DFT results

Crystal, Space group, Functional, Volume [Å³ per atom], observed
Sn2SSe, P4/nmm, DFT (LDA), 24.3, -
delafossite copper scandium oxide, R-3m, DFT (r2SCAN), 12.8, volume = 12.75 Å³/atom (diffraction)